Computed values

With r2SCAN, we obtain for AuHg (P63/mmc) a mean atomic volume of 23.1 Å3/atom.
Calculations on Ti2CuAl (Cmmm) (uniaxial strain ∥ [100]: +3.6%) with EAM (force field) yield a mean atomic volume of 16.1 Å3/atom.
With PET-OMat-S+D3(BJ) (machine-learned potential), we obtain for Ta2NbAsO10 (Amm2) ((001) plane strained biaxially by +3%) a mean atomic volume of 16.9 Å3/atom.
Calculations on Zn2Cd4SeTe5 (Pmm2) with SevenNet-0+D3(BJ) (machine-learned potential) yield a mean atomic volume of 31.4 Å3/atom.
Calculations on PbCdSe2 (P3m1) with MACE-MPA-0 (machine-learned potential) yield a mean atomic volume of 35.0 Å3/atom.
With PET-OMat-S (machine-learned potential), we obtain for PtSi2C2Sn (Imm2) (uniaxial strain ∥ [100]: -1%) a mean atomic volume of 14.3 Å3/atom.
With PBE+U, we obtain for Na2Li4MnO5 (I4mm) a mean atomic volume of 10.9 Å3/atom.
Calculations on HfWO4 (Pc) (uniaxial strain ∥ [001]: +3%) with PBE yield a mean atomic volume of 11.1 Å3/atom.
With PBE, we obtain for VO2 (Pmc21) (remark: not the ground state; doubtful: the cell's symmetry or starting geometry may have kept it from a lower structure) a mean atomic volume of 11.0 Å3/atom. Experiment gives VO2 (P21/c) a volume of 9.84 Å³/atom (diffraction).
Calculations on Bi2MoO6 (Cmce) (at 8 GPa) with MACE-MPA-0 (machine-learned potential) yield a mean atomic volume of 13.1 Å3/atom. As measured, Bi2MoO6 (Pca21) at ambient pressure has a volume of 13.64 Å³/atom (diffraction).
Calculations on Co2PtNiSi4 (Pm) with PBEsol yield a mean atomic volume of 12.4 Å3/atom.
Calculations on SiO2 (P6322) ((10-10) plane strained biaxially by +2.4%) with non-SCC DFTB (tight binding) yield a mean atomic volume of 15.4 Å3/atom. When unstrained SiO2 (P3221) is measured, the volume is 12.55 Å³/atom (diffraction).
With LDA, we obtain for Cd4Se3S (Pm-3m) (+2% biaxial strain in the (001) plane) a mean atomic volume of 21.9 Å3/atom.
Calculations on Pb2HfZrO6 (Pmm2) with PBE yield a mean atomic volume of 14.7 Å3/atom.
With LAK, we obtain for B4 MgSe a mean atomic volume of 26.6 Å3/atom.
Calculations on Mg2Co3Pd3C2 (P-4m2) with MACE-MPA-0 (machine-learned potential) yield a mean atomic volume of 12.3 Å3/atom.
Calculations on orthorhombic As with PBE+D3(BJ) yield a mean atomic volume of 21.7 Å3/atom. When it is measured, the volume is 22.13 Å³/atom (diffraction).
Calculations on AlB2-type YB2 (P6/mmm) (-1.5% uniaxial strain along [1-100]) with LDA yield a mean atomic volume of 11.4 Å3/atom. When unstrained YB2 (P6/mmm) is measured, the volume is 12.12 Å³/atom (diffraction).
With PET-OMat-S (machine-learned potential), we obtain for Fe3Ni5Zn2 (P4/mmm) (+1.5% biaxial strain in the (001) plane) a mean atomic volume of 11.7 Å3/atom.
With optB88-vdW, we obtain for HfTi3O8 (C2/m) a mean atomic volume of 11.1 Å3/atom.
Calculations on B2Te5 (I4/m) with AM05 yield a mean atomic volume of 26.2 Å3/atom.
With CHGNet 0.3.0+D3(BJ) (machine-learned potential), we obtain for theta-Al2O3 a mean atomic volume of 9.4 Å3/atom. In experiments on it, the volume is 9.37 Å³/atom (diffraction).
Calculations on HgBe3S2Se2 (Pmm2) with PET-OMAD-S (machine-learned potential) yield a mean atomic volume of 17.9 Å3/atom.
With MACE-MPA-0 (machine-learned potential), we obtain for Hf2GeSiO8 (I-4) a mean atomic volume of 10.3 Å3/atom.
Calculations on Al8C4S3O (R3m) ((0001) plane strained biaxially by +1%) with PET-OMat-S (machine-learned potential) yield a mean atomic volume of 15.4 Å3/atom.
Calculations on ZrSiC2 (P3m1) ((0001) plane strained biaxially by -2%) with PBEsol yield a mean atomic volume of 12.8 Å3/atom.
Calculations on LiMgPt4 (P-6) ((0001) plane strained biaxially by +2.4%) with MACE-MPA-0 (machine-learned potential) yield a mean atomic volume of 15.6 Å3/atom.
Calculations on SnGe6Si (R3m) ((11-20) plane strained biaxially by -1%) with PET-OMAD-S (machine-learned potential) yield a mean atomic volume of 23.5 Å3/atom.
Calculations on rhombohedral PbZrO3 (R3m) with MACE-MPA-0 (machine-learned potential) yield a mean atomic volume of 15.3 Å3/atom. In experiments on PbZrO3 (Pbam), the volume is 14.25 Å³/atom (300 K, diffraction).
With r2SCAN, we obtain for HfPbGeSiO8 (P-1) a mean atomic volume of 10.8 Å3/atom.
With MACE-MPA-0 (machine-learned potential), we obtain for LaZrNO2 (Pmma) a mean atomic volume of 14.7 Å3/atom.
With PBE+U, we obtain for CsAgMnF6 (Imma) a mean atomic volume of 17.8 Å3/atom.